When the (011) face of La2ZnPdO6 [P21/c] is calculated with DFT-r2SCAN, the E_surf is 1.37 J m-2.
When Ga5As3Te3 [Pmm2] is calculated with rev-vdW-DF2, the mass per unit volume is 5.37 g/cc and the signed distance to the hull of all other phases (positive above) is 12 meV/atom.
When CaZnSeS [P3m1] is calculated with DFT-r2SCAN, the bulk elastic modulus is 48 GPa.
We ran DFT-r2SCAN on the (130) face of CaAg3Ga2 [Cmmm] and found that its E_vac − E_F is 3.88 eV.
We ran phonons alone in r²SCAN, at 300 K on Zr2AlN [P63/mmc] and found that its 300 K mean free path of conduction electrons is 7.07 nm.
When Th7Ni3 [P63mc] is calculated with DFT-r2SCAN, the bulk elastic modulus is 75 GPa.
When zircon-type hafnium silicate is calculated with r²SCAN, quasi-harmonic to first order, the mean linear thermal expansion coefficient at room temperature from r2SCAN is 2.8 ppm/°C, the r2SCAN average linear TEC in the range 300–1000 K is 3.9 ppm/°C, the thermodynamic Gruneisen parameter γ_th at room temperature from the r2SCAN meta-GGA is 0.76, the r2SCAN thermal pressure coefficient at room temperature is 1.95 MPa/K, the axial thermal expansivity along a at room temperature from r²SCAN is 2.1 ppm/°C and the α_b (300 K, r2SCAN) is 2.1 ppm/°C. In the lab, HfSiO4 (I41/amd) shows a linear thermal expansion coefficient of 3.6 10⁻⁶/K (298 to 1573 K, XRD) and a linear thermal expansion coefficient of 3.1 10⁻⁶/K (in the basal plane, 293 to 1293 K).
When alpha-bismuth triborate is calculated with DFT-HSE06, the theoretical direct band gap is 5.85 eV.
When the (110) face of Al5Sb3Te3 [Pmm2] is calculated with DFT-r2SCAN, the E_surf is 0.58 J m-2.
When baddeleyite-type tantalum oxynitride is calculated with r²SCANh, of the electrons alone, at long wavelengths, the birefringence magnitude is 0.259 and the refractive index is 2.713.
We ran DFT-r2SCAN on Ge2Te3 [P-31m] and found that its mean atomic volume is 30.8 A^3/atom.
We ran Boltzmann equation in r²SCAN on AgBe2GaSe4 [I-42m] and found that its off-diagonal share of the lattice thermal conductivity at room temperature from r2SCAN Boltzmann transport is 1.63 %, its lattice thermal conductivity anisotropy ratio κ_max/κ_min at room temperature (BTE, r2SCAN) is 1.26, its lowest directional κ_L at room temperature (r2SCAN, phonon BTE) is 4.77 W/m·K, its mean relative phonon linewidth at room temperature (r2SCAN) is 1.1 % and its average κ_L at room temperature (BTE, r2SCAN) is 5.60 W/m·K.
When layered α-lithium aluminum oxide is calculated with DFT-r2SCAN, the magnetization M is 0.00 Bohr magnetons per atom.
When hexagonal gallium telluride is calculated with phonons at Γ and the response to a field (r²SCAN+rVV10), the static relative permittivity supplied to AMSET is 10.1 and the effective polar-mode energy E_po is 25 meV.
We ran DFT-r2SCAN on Y4In2O [P21/m] (remark: without scattering by electrons or spins; metallic, and in good metals electrons carry most of the heat; the lattice part leaves out scattering by electrons, so may be too high) and found that its lattice contribution to the thermal conductivity along a at room temperature (Boltzmann transport, r2SCAN functional) is 1.95 W/m·K, its component of the lattice thermal conductivity tensor along b at room temperature (DFT-r2SCAN, BTE) is 1.68 W/m·K, its κ_L along c at room temperature (r2SCAN-BTE) is 2.49 W/m·K, its isotropic average of the lattice thermal conductivity tensor at room temperature without isotopic disorder (phonon Boltzmann equation, r2SCAN meta-GGA) is 2.03 W/m·K and its highest directional κ_L at room temperature (r2SCAN) is 2.50 W/m·K.
We ran DFT-r2SCAN on Zr2Ta2C3 [C2/m] and found that its bulk elastic modulus is 226 GPa.